crystal; symmetry; expt.; theory; remark; theoretical band gap [eV]
CaLa2Se4; I-42d; -; G0W0 with spin-orbit coupling; -; 3.02
V2RuN; P63/mmc; -; DFT-r2SCAN; -; 0.00
MnV₂O₅; Cmcm; -; DFT-HSE06; -; 3.59
DyZnAl; P6₃/mmc; -; DFT-r2SCAN; 4f levels left out; 0.00
HfMnFe₄; F-43m; -; DFT-r2SCAN; -; 0.00
Sr₄V₄O₁₁; C2/c; -; DFT-HSE06; -; 1.68
ThOTe; P4/nmm; optical gap 1.45 eV (at an unstated temperature, by optical absorption, on a single crystal); DFT-r2SCAN; -; 1.10
scandium tellurate; P321; -; DFT-HSE06; -; 4.96
Pb3SnTe4; P4/mmm; -; DFT-HSE06; without spin-orbit coupling; 0.65
La₂PbTe; P4/mmm; -; DFT-HSE06; -; 0.00
ThCN; C2/m; -; DFT-r2SCAN; -; 1.64
TlCuSe2; I-42d; -; DFT-r2SCAN; -; 0.00
Y₂Zr₈O₁₉; P-4m2; "Zr0.8Y0.2O1.9 (alloy, Fm-3m): optical gap 6.0 eV (direct allowed transition fit; aerosol-assisted CVD film, Tauc plot)"; DFT-HSE06; -; 3.67
Ba₂Cu₂O₃; C2/m; -; DFT-r2SCAN; -; 2.17
CuZn₂AlTe₄; I-42m; -; DFT-r2SCAN; -; 1.64
Mg₂Nb₂O₇; P2₁/c; -; G0W0 with spin-orbit coupling; -; 5.22
ordered Mg₀.₇₅Zn₀.₂₅S; P-43m; -; DFT-HSE06; -; 4.10
cubic boron monophosphide; -; band gap 2.1 eV; DD-r²SCANH; -; 1.99
lithium rubidium molybdate; Cc; -; DFT-HSE06; -; 6.14
CsK₂Ag₃As₂; R-3m; -; HSE06 with spin-orbit coupling; -; 1.57
Cd₂OTe; I-42d; -; DFT-HSE06; -; 0.47
orthorhombic Ca₃AsN; -; -; DFT-HSE06; -; 1.70
HfZr₂Sn₄Sb₂; C2; -; HSE06 with spin-orbit coupling; -; 0.00
CuZn₃InS₅; P1; -; DFT-HSE06; -; 2.18
LaBi2O4Cl; P4/mmm; LaBi2O4Cl (P21/c): band gap 2.79 eV (powder, optical absorption edge); DFT-HSE06; -; 2.20
thortveitite-type indium pyrosilicate; -; -; GW (G₀W₀@r²SCAN); -; 5.74
HfTaRe; Imma; -; DFT-r2SCAN; -; 0.00
GeS2; Ibam; GeS2 (amorphous): optical gap 3.2 eV (298 K, approximate); evGW0; -; 3.86
TiSn(BO3)2; R-3; -; DFT-HSE06; -; 3.17
BaNiGe; Pnma; -; DFT-r2SCAN; -; 0.00
Mg2GeSiN4; Pc; -; DFT-r2SCAN; -; 4.06
LiCoCrO₄; Imma; -; r²SCAN+U; -; 0.90